Simulation summary

Q: What does r2SCAN meta-GGA give for Ge substituting for Pd in Cu3Au-type Cu3Pd (1 in 8)?
A: The density of states within about 0.4 eV of the Fermi energy is 0.296 states/eV per atom.

Q: What does r2SCAN+rVV10 give for the (101) NiRb2Br4Cl2 surface [I4/mmm] (11.6 Å film)?
A: The specific surface energy is 0.2 J/m^2.

Q: What does rVV10 give for In substituting for W (next to 2 S and 4 Se) in ordered TaWS0.5Se3.5 [Pm] (1 in 8)?
A: The density of states within about 0.4 eV of the Fermi energy is 0.464 states/eV per atom.

Task: estimate the r2SCAN+rVV10 result for BiSbV2O8 [I-4].
Answer: formation energy from the elements -2.1 eV atom⁻¹

Task: estimate the HSE06+D3 result for Sr2TeBr2 [R-3m].
Answer: theoretical bandgap energy 3.7 eV

Q: What does HISS give for the (010) Zn3STe2 surface [Imm2] (12.4 Å film)?
A: The CBM depth below vacuum is 3.3 eV.

Q: What does r2SCAN meta-GGA give for scheelite-type VYO4?
A: The a is 5.027 Å and the c is 11.21 Å.
In experiments on it, a = 5.032, c = 11.233 Å (powder, synchrotron X-ray diffraction).

Task: estimate the DFT (PBEsol) result for Co substituting for Fe (site 1 of 4) in Sc3Fe8Ga [Cm] (1 in 24) (remark: doubtful: it relaxed to a cell whose proportions differ from the given one's by over 8%).
Answer: density of states within about 0.4 eV of the Fermi energy 0.846 states/eV per atom, spin polarisation near the Fermi level -6.08 %, total spin magnetic moment of the cell 33.47 μ_B and largest on-site spin moment 1.731 μ_B

Task: estimate the r2SCAN meta-GGA result for the (001) ordered Zr0.5Ti0.5N surface [I4_1/amd] (4.4 Å film).
Answer: electron work function 2.5 eV

Task: estimate the r2SCAN+SOC result for the (010) surface of Sr6GeN2 [C2/m] (10.5 Å film).
Answer: electron work function 2.6 eV

Task: estimate the HISS result for the (101) AlPd3 surface [I4/mcm] (8.9 Å film).
Answer: electron work function 4.7 eV

Task: estimate the r2SCAN meta-GGA result for Zn4MgCa2Ge3 [P-4m2].
Answer: density of states within about 0.4 eV of the Fermi energy 0.196 states/eV per atom

Task: estimate the PBEsol+SOC result for the (10-10) Ni2W surface [P6/mmm] (10.5 Å film).
Answer: density of states within about 0.2 eV of the Fermi energy 0.934 states/eV per atom

Q: What does r2SCAN meta-GGA give for a neutral Ge vacancy in SiGeO4 [Cmmm] (24-atom cell)?
A: The total spin magnetic moment of the cell is 3.975 μ_B and the largest on-site spin moment is 0.584 μ_B.

Q: What does r2SCAN meta-GGA give for a neutral Cr vacancy in Nb2Cr3Si [R-3m] (24-atom cell)?
A: The density of states within about 0.4 eV of the Fermi energy is 0.731 states/eV per atom.

Task: estimate the r2SCAN+rVV10 result for Sr6S5Se [C2/m].
Answer: formation energy from the elements -2.5 eV atom⁻¹